First-principles data

Crystal  Symmetry  Method  Remark  Result  experimental value
F4 Li2 Mn1  I4/mmm, no. 139  r2SCAN+U  -  maximum local moment m_max 4.19 μB; spontaneous magnetization 0.00 T; energy change from FM to the most stable non-FM ordering -26.4 meV per magnetic atom  -
Fe2 Ge2 Lu1  I4/mmm, no. 139  r²SCAN  -  maximum local moment m_max 2.74 μB; spontaneous magnetization 0.76 T; absolute spin polarisation at the Fermi level 4 %; energy change from FM to the most stable non-FM ordering 38 meV per magnetic atom  -
Br1 Cr1 S1  I41md, no. 109  r2SCAN+rVV10  -  maximum local moment m_max 2.80 μB; spontaneous magnetization 0.55 T; energy change from FM to the most stable non-FM ordering 41 meV per magnetic atom  Br1 Cr1 S1 (orthorhombic FeOCl-type, Pmmn): ordered moment = 3.09 μB (for Cr, 1.8 K, neutron powder diffraction); Br1 Cr1 S1 (orthorhombic layered van der Waals, Pmmn): saturation moment per atom = 0.9167 μB (single crystal, in a saturating field, magnetization)
SmTc2Ge2  I4/mmm  r²SCAN  4f moments left out  maximum local moment m_max 1.08 μB; spontaneous magnetization 0.32 T; absolute spin polarisation at the Fermi level 4 %; energy change from FM to the most stable non-FM ordering 8.6 meV per magnetic atom  -
alpha-NaFeO2  R-3m  r2SCAN+U  -  maximum local moment m_max 4.03 μB; spontaneous magnetization 0.00 T; energy change from FM to the most stable non-FM ordering -1 meV per magnetic atom  saturation moment per atom = 1.25 μB (in a saturating field, pulsed-field magnetization to 25 T); NaFeO2 (β, Pna21): ordered moment = 4.2 μB (for Fe, 290 K)
RbPt  Cmcm  r2SCAN+rVV10  the magnetic order is undecided  maximum local moment m_max 0.12 μB; spontaneous magnetization 0.02 T; absolute spin polarisation at the Fermi level 30 %; energy change from FM to the most stable non-FM ordering 2.8 meV per magnetic atom  -
Ir1 Rh1 Sn1  Pnma, no. 62  r²SCAN  the magnetic order is undecided  maximum local moment m_max 0.08 μB; spontaneous magnetization 0.02 T; absolute spin polarisation at the Fermi level 10 %; energy change from FM to the most stable non-FM ordering 1 meV per magnetic atom  -
Ge1 Ni6 Te2  I4mm, no. 107  r²SCAN  the magnetic order is undecided  maximum local moment m_max 0.15 μB; spontaneous magnetization 0.02 T; absolute spin polarisation at the Fermi level 6 %; energy change from FM to the most stable non-FM ordering 0.0 meV per magnetic atom  -
Ir2 La1 Sc1  Fm-3m, no. 225  r²SCAN  the magnetic order is undecided  maximum local moment m_max 0.18 μB; spontaneous magnetization 0.04 T; absolute spin polarisation at the Fermi level 14 %; energy change from FM to the most stable non-FM ordering 2.7 meV per magnetic atom  -
La4Si3  C2/c  r²SCAN  the magnetic order is undecided  maximum local moment m_max 0.22 μB; spontaneous magnetization 0.16 T; absolute spin polarisation at the Fermi level 16 %; energy change from FM to the most stable non-FM ordering 3 meV per magnetic atom  -
Lu2Mg2Ir  I4/mmm  r2SCAN+rVV10  the magnetic order is undecided  maximum local moment m_max 0.30 μB; spontaneous magnetization 0.03 T; absolute spin polarisation at the Fermi level 11 %  -
Ca2 Mg1 N3 Ni3  Amm2, no. 38  r²SCAN  the magnetic order is undecided  maximum local moment m_max 0.61 μB; spontaneous magnetization 0.08 T; absolute spin polarisation at the Fermi level 9 %; energy change from FM to the most stable non-FM ordering 0.4 meV per magnetic atom  -
As1 Nb2 Te3 Zr1  P21/m, no. 11  r2SCAN+rVV10  the magnetic order is undecided  maximum local moment m_max 0.15 μB; spontaneous magnetization 0.04 T; absolute spin polarisation at the Fermi level 21 %; energy change from FM to the most stable non-FM ordering 3 meV per magnetic atom  -
As2 Ca1 Fe1 Li1  P21/c, no. 14  HSE  -  maximum local moment m_max 3.57 μB; spontaneous magnetization 0.00 T  -
Fe1 K2 Ni1 O4  I-4, no. 82  r2SCAN+U  -  maximum local moment m_max 3.64 μB; spontaneous magnetization 0.19 T; energy change from FM to the most stable non-FM ordering -294 meV per magnetic atom  -
Sc1 Tc1 Zr2  Fm-3m, no. 225  r²SCAN  the magnetic order is undecided  maximum local moment m_max 0.08 μB; spontaneous magnetization 0.03 T; absolute spin polarisation at the Fermi level 1 %; energy change from FM to the most stable non-FM ordering 0.0 meV per magnetic atom  -
Sr2CoSeO6  Fm-3m  r²SCAN  -  maximum local moment m_max 2.49 μB; spontaneous magnetization 0.00 T; energy change from FM to the most stable non-FM ordering -45 meV per magnetic atom  -
Gd1 Os4 Sb12  Im-3, no. 204  r²SCAN  the magnetic order is undecided  maximum local moment m_max 7.09 μB; spontaneous magnetization 0.19 T; absolute spin polarisation at the Fermi level 26 %  -
ScTiO3  Pnma  r2SCAN+U  -  maximum local moment m_max 0.66 μB; spontaneous magnetization 0.22 T; energy change from FM to the most stable non-FM ordering 5 meV per magnetic atom  -
Zr5FeSn2  I4/mcm  r2SCAN+rVV10  -  maximum local moment m_max 2.57 μB; spontaneous magnetization 0.08 T; absolute spin polarisation at the Fermi level 28 %; energy change from FM to the most stable non-FM ordering 16 meV per magnetic atom  -
Ga8 Pa3 Tc3  Immm, no. 71  r²SCAN  the magnetic order is undecided  maximum local moment m_max 0.75 μB; spontaneous magnetization 0.04 T; absolute spin polarisation at the Fermi level 8 %; energy change from FM to the most stable non-FM ordering 1 meV per magnetic atom  -
Al1 La2 Os3  R-3m, no. 166  r²SCAN  the magnetic order is undecided  maximum local moment m_max 0.53 μB; spontaneous magnetization 0.15 T; absolute spin polarisation at the Fermi level 19 %; energy change from FM to the most stable non-FM ordering 2 meV per magnetic atom  -
Cu1 Li3 Mn1 O5  C2/m, no. 12  r2SCAN+U  -  maximum local moment m_max 2.59 μB; spontaneous magnetization 0.00 T; energy change from FM to the most stable non-FM ordering -8 meV per magnetic atom  -
Co1 Mn1 N2  R-3m, no. 166  r²SCAN  -  maximum local moment m_max 3.09 μB; spontaneous magnetization 0.00 T; absolute spin polarisation at the Fermi level 0.0 %  -
C1 N1 O5 Re1 Ti1  Cm, no. 8  r2SCAN+rVV10  -  maximum local moment m_max 0.29 μB; spontaneous magnetization 0.05 T; absolute spin polarisation at the Fermi level 68 %; energy change from FM to the most stable non-FM ordering 8 meV per magnetic atom  -
Hg2 Mn4 P6 Sr3  C2/m, no. 12  r2SCAN+rVV10  -  maximum local moment m_max 3.94 μB; spontaneous magnetization 0.00 T; energy change from FM to the most stable non-FM ordering -330 meV per magnetic atom  -
CoPS3  C2/m  r²SCAN  -  maximum local moment m_max 2.45 μB; spontaneous magnetization 0.00 T  ordered moment = 3.4 μB (monoclinic layered van der Waals, for Co, neutron diffraction)
Ni2CoTeO6  R3  r2SCAN+U  -  maximum local moment m_max 2.59 μB; spontaneous magnetization 0.00 T; energy change from FM to the most stable non-FM ordering -12 meV per magnetic atom  -
Fe1 Rb1 S1 Se1  Immm, no. 71  r2SCAN+rVV10  -  maximum local moment m_max 3.23 μB; spontaneous magnetization 0.00 T  -
3R-NbS2  R3m, no. 160  r²SCAN  the magnetic order is undecided  maximum local moment m_max 0.46 μB; spontaneous magnetization 0.16 T; absolute spin polarisation at the Fermi level 74 %; energy change from FM to the most stable non-FM ordering 2 meV per magnetic atom  -
LuVOs  Imma  r²SCAN  -  maximum local moment m_max 0.60 μB; spontaneous magnetization 0.00 T; absolute spin polarisation at the Fermi level 0.0 %; energy change from FM to the most stable non-FM ordering -12.6 meV per magnetic atom  -
F4 Fe1 H1  Imma, no. 74  r2SCAN+U  -  maximum local moment m_max 4.08 μB; spontaneous magnetization 0.00 T; energy change from FM to the most stable non-FM ordering -158 meV per magnetic atom  -